Calculated properties

Task: estimate the GGA-PBEsol result for Y<sub>3</sub>Pt<sub>2</sub>Ga (#123).
Answer: formation energy -0.98 eV per atom

Q: What does N12 give for Ga<sub>6</sub>N<sub>5</sub>As (#157)?
A: The formation energy is -0.30 eV per atom.

Q: What does LDA give for HfPtSSe3 (P3m1)?
A: The formation energy is -0.96 eV per atom.

Q: What does HSE give for PtPd2Ga (Fmmm)?
A: The formation energy is -0.63 eV per atom.

Q: What does HSE give for In3GaP3As (Cm)?
A: The formation energy is -0.36 eV per atom.

Q: What does SevenNet-0 (machine-learned potential) give for Rb<sub>2</sub>PdF<sub>2</sub>IBr (#6)?
A: The formation energy is -1.61 eV per atom.

Task: estimate the GGA-PBEsol result for Zn4In3HgAl4 (I4mm).
Answer: formation energy 0.05 eV per atom

Q: What does WC give for RbAgSeTe<sub>2</sub> (#15) (remark: doubtful: it includes the strain energy of another functional's geometry)?
A: The formation energy is -0.34 eV per atom.

Q: What does r2SCAN+rVV10 give for Pd<sub>5</sub>Li (#65)?
A: The formation energy is -0.15 eV per atom.

Q: What does r²SCAN give for Al<sub>4</sub>NP<sub>2</sub>As (#115)?
A: The formation energy is -0.71 eV per atom.

Task: estimate the vdW-DF-cx result for PtZn<sub>2</sub>Cu<sub>4</sub> (#139).
Answer: formation energy -0.08 eV per atom

Q: What does GGA-PBEsol give for Zr<sub>4</sub>GeSi (#97)?
A: The formation energy is -0.83 eV per atom.

Q: What does GGA-PBEsol give for CrCu3Te3Se (R3m)?
A: The formation energy is -0.10 eV per atom.

Task: estimate the rSCAN result for CsAuS3 (C2/c) (remark: doubtful: it includes the strain energy of another functional's geometry).
Answer: formation energy -0.57 eV per atom

Q: What does PET-OMAD-S (machine-learned potential) give for TiPdAu (#107)?
A: The formation energy is -0.63 eV per atom.

Task: estimate the GGA-PBEsol result for Ir3PtGe4 (P4/mmm).
Answer: formation energy -0.04 eV per atom

Task: estimate the PET-OMat-S (machine-learned potential) result for Sc3Cu2Zn (P4/mmm).
Answer: formation energy -0.31 eV per atom

Task: estimate the BEEF-vdW result for Ni<sub>2</sub>In<sub>3</sub> (#164).
Answer: formation energy -0.14 eV per atom
Measurements on it find a formation enthalpy of -103.6 kJ/mol, or -0.2147 eV/atom (298.15 K, experimental value quoted from Schmid).

Q: What does GGA-PBEsol give for MgIn<sub>2</sub>Se<sub>2</sub>Te<sub>2</sub> (#5)?
A: The formation energy is -0.56 eV per atom.

Q: What does HSE give for Ta3NbN4 (Pmm2) (remark: doubtful: it includes the strain energy of another functional's geometry)?
A: The formation energy is -1.29 eV per atom.

Task: estimate the RPA@r2SCAN result for BeCd<sub>2</sub>O<sub>3</sub> (#44).
Answer: formation energy -1.68 eV per atom

Task: estimate the GGA-PBEsol result for LuGa<sub>4</sub>AlP<sub>6</sub> (#156).
Answer: formation energy -0.48 eV per atom

Q: What does r2SCAN+rVV10 give for TaNiAl (Imma)?
A: The formation energy is -0.48 eV per atom.

Q: What does r²SCAN give for ZrSiO4 (P63mc)?
A: The formation energy is -3.25 eV per atom.
In experiments on ZrSiO4 (phase not stated), the formation enthalpy is -2033 kJ/mol (298 K).

Task: estimate the PBEsol+D3(BJ) result for MgCd<sub>3</sub>O<sub>4</sub> (#139) (remark: doubtful: it includes the strain energy of another functional's geometry).
Answer: formation energy -1.47 eV per atom

Task: estimate the LDA result for InGaSb<sub>2</sub> (#129) (remark: doubtful: it includes the strain energy of another functional's geometry).
Answer: formation energy 0.04 eV per atom

Q: What does SCAN give for WTi<sub>2</sub>Si<sub>6</sub> (#21) (remark: doubtful: it includes the strain energy of another functional's geometry)?
A: The formation energy is -0.45 eV per atom.

Q: What does GGA-PBEsol give for Zn<sub>4</sub>GeSe<sub>5</sub> (#79)?
A: The formation energy is -0.42 eV per atom.

Q: What does HSE give for LaAlTa2O8 (Imm2)?
A: The formation energy is -3.07 eV per atom.

Task: estimate the r2SCAN+rVV10 result for Sc<sub>4</sub>HfZrCo<sub>6</sub> (#139) (remark: doubtful: it includes the strain energy of another functional's geometry).
Answer: formation energy -0.37 eV per atom

Task: estimate the SOGGA result for Ca<sub>3</sub>Zn<sub>5</sub>O<sub>8</sub> (#156).
Answer: formation energy -1.86 eV per atom

Task: estimate the GGA-PBEsol result for Zn<sub>3</sub>AlO<sub>4</sub> (#121).
Answer: formation energy -1.74 eV per atom